Calculated properties

Calculations on SiSSe (Ima2, orthorhombic) ((010) plane strained biaxially by +2%) with B1WC yield a theoretical direct gap Eg,dir of 3.839 eV.
Calculations on Zn2CdS3 (Cmc2_1, orthorhombic) with DFT (PBEsol) yield a theoretical direct gap Eg,dir of 1.618 eV.
With rSCAN, we obtain for HgCd2ZnS4 (P-42m, tetragonal) a theoretical direct gap Eg,dir of 1.184 eV.
Calculations on In5SnSb3Te (P1) (-3.6% uniaxial strain along [010], other dimensions held) with r2SCAN meta-GGA (remark: doubtful: the gap is so narrow that the bands may be crossed or inverted) yield a theoretical direct gap Eg,dir of 0.165 eV.
With AK13, we obtain for 2H-WS2 (applied [0001]–[1-100] shear of +4.5%) a theoretical direct gap Eg,dir of 1.935 eV. Experiment gives unstrained WS2 (P63/mmc) a smallest direct gap of 1.97 eV (spectroscopic ellipsometry).
Calculations on HfSiGe2O8 (Pmmm, orthorhombic) with vdW-DF3-opt1 yield a theoretical direct gap Eg,dir of 1.543 eV.
With HSE06 hybrid DFT, we obtain for ZnMg2N2 (I4/mmm, tetragonal) ((100) plane strained biaxially by -1.2%) a theoretical direct gap Eg,dir of 1.312 eV.
With WC, we obtain for AlWO4 (C2/m, monoclinic) ((010) plane strained biaxially by -1%) a theoretical direct gap Eg,dir of 1.169 eV.
With HSE06 hybrid DFT, we obtain for Ba4SeTe3 (Pmmm, orthorhombic) a theoretical direct gap Eg,dir of 2.371 eV.
Calculations on zinc-blende GaAs (F-43m) (+3.6% uniaxial strain along [111]) with MS2 yield a theoretical direct gap Eg,dir of 0.516 eV. In experiments on unstrained GaAs (zincblende, F-43m), the band gap is 1.42 eV (297 K, earlier measurement quoted from literature).
With HSE06 hybrid DFT, we obtain for wurtsalt ZrZnN2 (at p = 10 GPa) a theoretical direct gap Eg,dir of 3.875 eV.
Calculations on TlKI2 (R3m, rhombohedral) with HSE06 hybrid DFT yield a theoretical direct gap Eg,dir of 3.630 eV, a directionally averaged hole effective mass (harmonic mean) of 1.244 m_e, a shear modulus (VRH average) of 5.32 GPa, a VRH Young's modulus of 13.95 GPa, an elastic tensor component C11 of 16.88 GPa and an elastic tensor component C12 of 8.50 GPa.
With WC, we obtain for Al2GaScN4 (Pmm2, orthorhombic) ((001) plane strained biaxially by +1.5%) a theoretical direct gap Eg,dir of 2.631 eV.
Calculations on KSbTe2 (R3m, rhombohedral) with HSE03 yield a theoretical direct gap Eg,dir of 1.586 eV.
Calculations on Mg2BaO3 (Immm, orthorhombic) ((100) plane strained biaxially by +1.6%, remaining dimensions unchanged) with r2SCAN meta-GGA yield a theoretical direct gap Eg,dir of 3.886 eV.
With DFT-LDA, we obtain for NaMg2GaO4 (I-42m) a theoretical direct gap Eg,dir of 3.159 eV.
With HSE06 hybrid DFT, we obtain for H4NF (P6_3mc, hexagonal) (at p = 3 GPa) a theoretical direct gap Eg,dir of 8.434 eV.
Calculations on Al4Se3S3 (Cm, monoclinic) (uniaxial [001] strain of +1%, laterally clamped) with HSE06+D3(BJ) yield a theoretical direct gap Eg,dir of 2.388 eV, an energy relative to the unstrained structure of 0.874 meV/atom and an applied uniaxial stress (σ > 0 for tension) of 1.354 GPa.
With DD-RSH-CAM, we obtain for BeHgS2 (Cm) a theoretical direct gap Eg,dir of 2.533 eV.
With HSE06 hybrid DFT, we obtain for HgPd3O6 (Cmmm, orthorhombic) (using the Pd3ZnO6 cell parameters) a theoretical direct gap Eg,dir of 1.396 eV.
Calculations on AlScCu2Se4 (I-42m, tetragonal) with BLYP yield a theoretical direct gap Eg,dir of 1.116 eV.
Calculations on Ti2SiGe3 (P3m1) (on the lattice of Sn2SiGe3) with MS2 yield a theoretical direct gap Eg,dir of 0.526 eV.
With WC, we obtain for BiNaKRb (F-43m, cubic) a theoretical direct gap Eg,dir of 0.150 eV.
Calculations on SnCdPb2S4 (R3m, rhombohedral) (using the Pb2CdSnSe4 cell parameters) with PBE0+SOC (remark: doubtful: a control may not isolate what it is meant to, or may not be quite as described) yield a theoretical direct gap Eg,dir of 1.941 eV.
Calculations on Al4PAs3 (Pmm2, orthorhombic) with HLE17 yield a theoretical direct gap Eg,dir of 2.536 eV.
Calculations on LuSc3O6 (P3m1, trigonal) with LAK yield a theoretical direct gap Eg,dir of 4.619 eV.
With HSE06 hybrid DFT, we obtain for Zn3MgSe4 (P-43m, cubic) (using the MgZn3S4 cell parameters) a theoretical direct gap Eg,dir of 3.274 eV.
With DD-RSH-CAM, we obtain for α-B (at p = 2.5 GPa) a theoretical direct gap Eg,dir of 2.456 eV. Experiment gives B (amorphous) a smallest direct gap of 2.08 eV (298 K, onset of direct absorption, tentative assignment, 0.37 um film, optical absorption).
With DFT (PBEsol), we obtain for RbY2TlSe4 (P-6m2) a theoretical direct gap Eg,dir of 2.400 eV.
With HSE06 hybrid DFT, we obtain for ZnCa2O3 (Cc, monoclinic) a theoretical direct gap Eg,dir of 4.287 eV.
With r2SCAN+D3(BJ)-ATM, we obtain for Al5P3Sb2 (Imm2, orthorhombic) a theoretical direct gap Eg,dir of 0.623 eV.
Calculations on cubic CsHgCl3 (Pm-3m) with MGGAC yield a theoretical direct gap Eg,dir of 2.146 eV.